Within PBE, cubic HfTi₃C₄ (space group P-43m, No. 215) is found to have a volume of 13.9 Å³/atom.

CaF2-type cobalt disilicide was studied in GFN1-xTB (tight binding), where its volume equals 13.7 Å³/atom. In the lab, it shows a volume of 12.87 Å³/atom (diffraction).

Within MEAM (force field), orthorhombic NiCu (space group Pmmn, No. 59) (biaxially strained by -0.75% in the (001) plane) is found to have a volume of 11.3 Å³/atom.

tetragonal ZrMoC₂ (space group P4/mmm, No. 123) was studied in PBEsol, where its volume equals 11.3 Å³/atom.